V3SiB4 (Pmmm) by PBEsol → V/N 8.7 Å³ per atom
As2S3 (P63cm) by r2SCAN+rVV10 → V/N 25.6 Å³ per atom [experiment: As2S3 (P21/c): volume = 23.38 Å³/atom (diffraction)]
Ti3Ni20P6 (R3m) by r2SCAN → V/N 11.5 Å³ per atom
Ba3Y4O9 (R3) by r2SCAN → V/N 17.0 Å³ per atom
Mn17Fe12 (I-43m) by r2SCAN → V/N 13.1 Å³ per atom
moly disilicide (MoSi2) (Pnma) by r2SCAN → V/N 14.1 Å³ per atom [experiment: MoSi2 (I4/mmm): volume = 13.42 Å³/atom (diffraction)]
half-Heusler TiPtSn (F-43m) by r2SCAN → V/N 19.8 Å³ per atom [experiment: volume = 19.48 Å³/atom (diffraction)]
TiTaO4 (I-4m2) by PBEsol → V/N 12.2 Å³ per atom
AcPb3 (R-3m) by r2SCAN → V/N 32.4 Å³ per atom
Ti2O2Te (I4/mmm) by r2SCAN+U → V/N 14.9 Å³ per atom
WMoN4 (P-6m2) by r2SCAN → V/N 9.5 Å³ per atom
Y5Ga3 (I4/mcm) by r2SCAN → V/N 25.9 Å³ per atom [experiment: Y5Ga3 (P4/ncc): volume = 25.85 Å³/atom (diffraction)]
Zn2AsP (P212121) by r2SCAN+rVV10 → V/N 18.1 Å³ per atom
Mn2FeO3 (I-4m2) by r2SCAN+U → V/N 12.9 Å³ per atom
TiGeAs (P4/nmm) by r2SCAN → V/N 16.6 Å³ per atom
ScAl3Ti4O12 (R3) by r2SCAN → V/N 9.9 Å³ per atom